Calculated properties

Formula  Space group  Theory  Lowest direct quasiparticle bandgap at the evGW₀ level [eV]  observed
MoS2  P-6m2  evGW0 from r²SCAN  2.17  -
Li3LaAs2  P-3m1  evGW0 from r²SCAN  1.59  -
TlSe-type TlInTe2  -  evGW0 from r²SCAN  1.47  -
Be2SiO4  Pc  evGW0 from r²SCAN  10.02  Be2SiO4 (R-3): band gap = 8.5 eV (single crystal, 300 K, estimate from VUV reflection and luminescence excitation spectra)
InAl(BO3)2  R-3  evGW0 from r²SCAN  7.48  -
claudetite (As2O3)  P21/c  evGW0 from r²SCAN  6.35  band gap = 4.0 eV (monoclinic)